Q: What does HSE06@PBE give for InCl (indium monochloride) (Cmcm, No. 63)?
A: The calculated direct gap E<sub>g</sub>,dir is 1.861 eV.

Q: What does HSE06 give for Cs2Pb2Br3I3 (Pmmm)?
A: The calculated direct gap E<sub>g</sub>,dir is 2.080 eV.
In the lab, Cs2Pb2Br3I3 (alloy, Pnma) shows a band gap of 2.17 eV (film, 295 K, optical absorption).

Task: estimate the PBEsol result for B20 ruthenium monosilicide.
Answer: calculated direct gap E<sub>g</sub>,dir 0.322 eV
Experiment gives it a band gap of 0.26 eV (electrical transport).

Task: estimate the revPBE+D3(BJ) result for PbSnPAs (R3m, No. 160).
Answer: calculated direct gap E<sub>g</sub>,dir 0.712 eV

Task: estimate the PBE0@PBE result for MgSiO3 (C2/m) (at 6 GPa).
Answer: calculated direct gap E<sub>g</sub>,dir 7.696 eV
When MgSiO3 (enstatite, Pbca) at ambient pressure is measured, the band gap is 8.8 eV (300 K, normal-incidence specular reflectance).

Q: What does mBJ give for ZrSi<sub>2</sub>O<sub>6</sub> (C222, No. 21)?
A: The calculated direct gap E<sub>g</sub>,dir is 6.655 eV.

Q: What does PBEsol give for an atomically thin sheet of Sn<sub>3</sub>GeSSe<sub>7</sub>?
A: The calculated direct gap E<sub>g</sub>,dir is 0.527 eV.

Task: estimate the HSE06@PBE result for BaCaMg<sub>4</sub>As<sub>4</sub> (P2/m, No. 10) (-2.4% biaxial strain in the (001) plane, other dimensions held).
Answer: calculated direct gap E<sub>g</sub>,dir 1.823 eV

Task: estimate the HSE06@PBE result for BaHgSe2 (R-3m).
Answer: calculated direct gap E<sub>g</sub>,dir 3.326 eV
In experiments on BaHgSe2 (Pmc21), the band gap is 1.56 eV (optical diffuse reflectance spectroscopy).

Task: estimate the LDA result for AlF3 (Pm-3m) (-1% biaxial strain in the (001) plane).
Answer: calculated direct gap E<sub>g</sub>,dir 8.613 eV
In experiments on unstrained AlF3 (R-3c), the band gap is 11.0 eV (approximate value).

Q: What does r2SCAN0 give for HfZrTi2O8 (P2)?
A: The calculated direct gap E<sub>g</sub>,dir is 5.442 eV.

Q: What does PBE give for ZrSiO4 (Cmmm)?
A: The calculated direct gap E<sub>g</sub>,dir is 1.199 eV.

Task: estimate the rev-vdW-DF2 result for Ba<sub>2</sub>TiSnO<sub>6</sub> (P4/mmm, No. 123) (+1% uniaxial strain along [001]).
Answer: calculated direct gap E<sub>g</sub>,dir 2.542 eV

Q: What does revPBE give for ScCu2InO4 (P2/m) (+0.5% biaxial strain in the (001) plane)?
A: The calculated direct gap E<sub>g</sub>,dir is 1.199 eV.

Q: What does HSE06 give for α-BiB3O6 (C2) (-2.4% uniaxial strain along [001], other dimensions held)?
A: The calculated direct gap E<sub>g</sub>,dir is 5.658 eV.

Task: estimate the PBE result for SiC<sub>7</sub> (P-43m, No. 215) (+0.8% biaxial strain in the (001) plane).
Answer: calculated direct gap E<sub>g</sub>,dir 2.733 eV

Task: estimate the B3LYP result for Na<sub>2</sub>La<sub>2</sub>Si<sub>3</sub>O<sub>10</sub> (I4/mmm, No. 139).
Answer: calculated direct gap E<sub>g</sub>,dir 5.741 eV

Q: What does GW (G0W0@PBEsol) give for MgZn<sub>3</sub>O<sub>4</sub> (P3m1, No. 156) (-0.8% biaxial strain in the (0001) plane)?
A: The calculated direct gap E<sub>g</sub>,dir is 2.547 eV.
Experiment gives Mg0.25Zn0.75O (alloy, wurtzite, P63mc) a band gap of 3.8 eV (film, 300 K, optical absorption).

Q: What does AM05 give for M-type LuTaO4 (C2/c) (-1% biaxial strain in the (010) plane)?
A: The calculated direct gap E<sub>g</sub>,dir is 4.004 eV.

Q: What does HSE06@PBE give for Cd2SeSO8 (Pm) ((001)-plane biaxial strain: -1%)?
A: The calculated direct gap E<sub>g</sub>,dir is 4.332 eV.

Q: What does PBEsol give for Ti<sub>2</sub>Ni<sub>2</sub>AlSb (R3m, No. 160) (-1.6% biaxial strain in the (0001) plane)?
A: The calculated direct gap E<sub>g</sub>,dir is 0.443 eV.

Q: What does LDA give for mixed-valence perovskite CsAuI<sub>3</sub> (+1.2% biaxial strain in the (100) plane)?
A: The calculated direct gap E<sub>g</sub>,dir is 0.787 eV.
Measurements on unstrained CsAuI3 (distorted perovskite, I4/mmm) find an optical gap of 1.31 eV (optical reflectivity).

Task: estimate the HSE03 result for Lu3InGaN5 (R3m) (on the lattice of Sc3InGaN5).
Answer: calculated direct gap E<sub>g</sub>,dir 2.158 eV

Q: What does HSEsol give for a sheet of KI?
A: The calculated direct gap E<sub>g</sub>,dir is 5.081 eV.